Computed values

GGA-PBEsol run on rhombohedral YInNi2O6 (R3), on the lattice of BiInNi2O6 finished: calculated band gap = 0.0 eV
GGA-PBE run on ScInGa2O6 (R3), +4.5% shear strain between [1-100] and [11-20] finished: CBM effective mass = 0.29 mₑ
LDA run on Sn2GeSe6 (P-31m), at 4.5 GPa finished: mean atomic volume = 22 Å3/atom
GGA-PBEsol run on monoclinic ordered Hf0.25Zr0.75C (C2/m), -1.5% biaxial strain in the (010) plane finished: electronic DOS in a window of about ±0.2 eV centered on the Fermi energy = 0.147 states/eV per atom
HSE run on monoclinic ordered Sc0.75In0.25N (C2/m) finished: calculated minimum vertical band gap = 2.443 eV
LDA+U run on GeSiO4 (Cmmm) finished: mean atomic volume = 9 Å3/atom
PBE+D3(BJ) run on wurtzite indium nitride, at 3 GPa finished: minimum optical phonon frequency ω_min at the Γ point (imaginary modes negative) = 80.41 cm⁻¹
HSE run on hexagonal ZnIn2SnO6 (P-6m2) finished: calculated minimum vertical band gap = 0.204 eV
LDA run on InGaAsSb (Pmm2), +1.5% biaxial strain in the (010) plane finished: mean atomic volume = 28 Å3/atom
GGA-PBE run on Ti4NbN5 (R-3m), +0.75% uniaxial strain along [11-20] finished: mean atomic volume = 10 Å3/atom
GGA-PBE run on orthorhombic PdNiGe2 (Pmn21), +1.5% uniaxial strain along [001] finished: electronic DOS in a window of about ±0.2 eV centered on the Fermi energy = 0.274 states/eV per atom
LDA run on VAlO3 (R3c), spins alternating (0001) planes finished: net magnetization = 0.0 μ_B/atom
LDA run on trigonal Ga2CS (P3m1), +2% biaxial strain in the (0001) plane finished: mean atomic volume = 16 Å3/atom
CHGNet 0.3.0 (machine-learned potential) run on AgPd2FeO4 (C2/m) finished: bulk elastic modulus = 71 GPa
GGA-PBE run on alpha-rhombohedral boron, +1.2% shear strain between [1-100] and [0001] (remark: doubtful) finished: CBM effective mass = 0.75 mₑ [expt.: unstrained B (β-rhombohedral, R-3m): electron mass = 4.5 m_e]
PBE+D3(BJ) run on WS2 (P63/mmc), +3% biaxial strain in the (0001) plane finished: mean atomic volume = 18 Å3/atom [expt.: unstrained WS2 (P63/mmc): volume = 17.68 Å³/atom (diffraction)]
GGA-PBEsol run on hexagonal ordered Sn0.25Si0.25Ge0.5 (P63mc), -0.8% biaxial strain in the (0001) plane finished: out-of-plane strain normal to (0001) = 0.326 %
GGA-PBEsol run on CsCl-type cobalt monosilicide finished: electronic DOS in a window of about ±0.2 eV centered on the Fermi energy = 0.917 states/eV per atom, average Fermi velocity = 2.605 10⁵ m/s, spin polarisation near the Fermi level = -49.46 %, highest spin magnetic moment among all atomic sites = 0.427 μ_B
MACE-MPA-0 (machine-learned potential) run on orthorhombic NiCoF2Cl2 (Cmmm) finished: GH = 33.66 GPa, Young's modulus (Voigt–Reuss–Hill average) = 84.25 GPa
GGA-PBEsol run on MgGeO3 (C2/m), +3% biaxial strain in the (001) plane, other dimensions held finished: calculated minimum vertical band gap = 2.350 eV [expt.: unstrained MgGeO3 (Pbca): optical gap = 5.68 eV (polycrystal, 295 K, diffuse reflectance)]
MACE-MPA-0 (machine-learned potential) run on monoclinic LiAg3Ir2O6 (C2/m), -3% uniaxial strain along [010] finished: strain energy per atom = 3.257 meV/atom, uniaxial tensile stress (negative in compression) = -2.639 GPa
GFN1-xTB (tight binding) run on SnSi3C6 (R3m), on the lattice of GeSi3C6 finished: electronic DOS in a window of about ±0.2 eV centered on the Fermi energy = 0.456 states/eV per atom
PET-MAD-S 1.6 (machine-learned potential) run on orthorhombic TaRuP2 (Pmm2) finished: heat of formation = -0.6 eV/atom
PW91 run on hafnia, free-standing 2D crystal finished: directional harmonic mean hole mass ⟨1/mh*⟩⁻¹ = 1.628 mₑ, mean 2D Young's modulus = 160.5 N/m
mBJ run on 1T-hafnium diselenide (P-3m1) finished: calculated minimum vertical band gap = 1.985 eV [expt.: smallest direct gap = 2.02 eV (1T, reflectivity)]
GGA-PBEsol run on cubic Li2PdIn (F-43m), -1% uniaxial strain along [111] finished: calculated band gap = 0.0 eV
PET-OMAD-S (machine-learned potential) run on rhombohedral ordered Mg0.5Hg0.5S (R3m), -3.6% biaxial strain in the (0001) plane, other dimensions held finished: strain energy per atom = 27.32 meV/atom, mean in-plane stress σ∥ (positive = tensile) = -5.465 GPa
PBE+D3 run on rhombohedral GaAl6N7 (R3m), at 5 GPa finished: directional harmonic mean hole mass ⟨1/mh*⟩⁻¹ = 0.762 mₑ
GGA-PBEsol run on FePb2TaO6 (Fm-3m) finished: mean atomic volume = 13 Å3/atom
GFN1-xTB (tight binding) run on hexagonal ordered Si0.5Ge0.5 (P-6m2), +1% uniaxial strain along [11-20] (remark: without LO-TO splitting) finished: highest Γ-point phonon frequency = 378 cm⁻¹ [expt.: Si0.5Ge0.5 (diamond-type random alloy, Fd-3m): highest zone-centre phonon = 490 cm⁻¹ (film, 300 K, Raman scattering)]
PET-OMat-S+D3(BJ) (machine-learned potential) run on rhombohedral Sn5Ge6Si3 (R3m) (remark: without LO-TO splitting) finished: highest Γ-point phonon frequency = 369 cm⁻¹
GGA-PBEsol run on hexagonal ordered CuSe0.5Te0.5 (P-6m2), -1.6% uniaxial strain along [0001] finished: electronic DOS in a window of about ±0.2 eV centered on the Fermi energy = 0.537 states/eV per atom, average Fermi velocity = 6.887 10⁵ m/s, strain energy per atom = 1.112 meV/atom, uniaxial tensile stress (negative in compression) = -1.173 GPa